{"compound": "V2MoO7", "space_group": "Pa-3", "method": "r2SCAN+U", "maximum local moment m_max [μB]": 1.00, "magnetisation μ_0M [T]": 0.14, "energy by which FM order is favored over the best competing order [meV per magnetic atom]": 2}
{"compound": "GeWO4", "space_group": "Pnna", "method": "r2SCAN", "density [g/cc]": 6.75, "ΔE vs. competing phases [meV atom⁻¹]": 77, "cohesion energy [eV/atom]": 5.80}
{"compound": "RhTi3Se6", "space_group": "R-3", "method": "r2SCAN", "total magnetic moment per atom [μ_B/atom]": 0.00}
{"compound": "Hf2Ti2C3As", "space_group": "P6_3/mmc", "system": "rich: C", "method": "r2SCAN", "surface formation energy of the most favourable termination of the easiest face at the C-rich extreme [J m-2]": 1.11, "WF of the most easily formed facet in its most stable termination at the carbon-rich chemical potential limit [eV]": 5.28}
{"compound": "cubic antiperovskite Ca3AuN", "method": "r2SCAN", "density [g/cc]": 4.96, "ΔE vs. competing phases [meV atom⁻¹]": 34, "cohesion energy [eV/atom]": 3.74, "electronic density of states at the Fermi level N(E_F) [per eV per atom]": 0.49}
{"compound": "Li5Zn2N3", "space_group": "R3m", "method": "r2SCAN", "density [g/cc]": 3.06, "ΔE vs. competing phases [meV atom⁻¹]": 79, "cohesion energy [eV/atom]": 2.89}
{"compound": "KCo2ThN2", "space_group": "P42/mcm", "system": "double counting: following, kelvin: 600", "method": "r2SCAN+DMFT at 600 K, paramagnetic", "calculated paramagnetic-phase band gap from dynamical mean-field theory [eV]": 0.0, "largest persistent on-site moment along one axis in the paramagnetic DMFT solution [μB]": 1.30, "maximum root-mean-square z component of the instantaneous local moment in DMFT [μB]": 1.74}
{"compound": "Ti30Nb6WN39", "space_group": "P-31m", "method": "r2SCAN", "atomic volume [Å³/atom]": 9.8}
{"compound": "HfZr2O6", "space_group": "Pca2_1", "system": "(100) slab", "method": "r2SCAN", "E_surf [J m-2]": 1.61}
{"compound": "AgNpO4", "space_group": "Cmmm", "method": "r2SCAN", "E_form [eV/atom]": -2.02}
{"compound": "wolframite InTaO4", "space_group": "P2/c", "method": "r2SCAN", "atomic volume [Å³/atom]": 12.1, "lab value": "volume = 11.98 Å³/atom (diffraction)"}
{"compound": "Y4Te5", "space_group": "I4/m", "system": "face: (0 0 1)", "method": "r2SCAN", "area fraction of {001} facets in the Wulff shape [%]": 37}
{"compound": "Nd3BeAlS7", "space_group": "P6_3", "method": "r2SCAN", "remark": "4f levels left out", "calculated band gap E_g [eV]": 3.13}
{"compound": "LuScC", "space_group": "C2/m", "method": "r2SCAN", "remark": "the magnetic order is undecided", "maximum local moment m_max [μB]": 0.03, "magnetisation μ_0M [T]": 0.04, "absolute DOS spin polarization at E_F [%]": 32}
{"compound": "Ag2Au3Sc5O10", "space_group": "Cmcm", "system": "N on O's site", "method": "r2SCAN, against HSE06's band edges", "energy separation between the deepest defect level and the nearest band edge [eV]": 0.72, "E_A − E_V of the dopant [eV]": 0.72}
{"compound": "BeWO4", "space_group": "F-43m", "system": "(331) slab", "method": "r2SCAN", "E_surf [J m-2]": 0.48}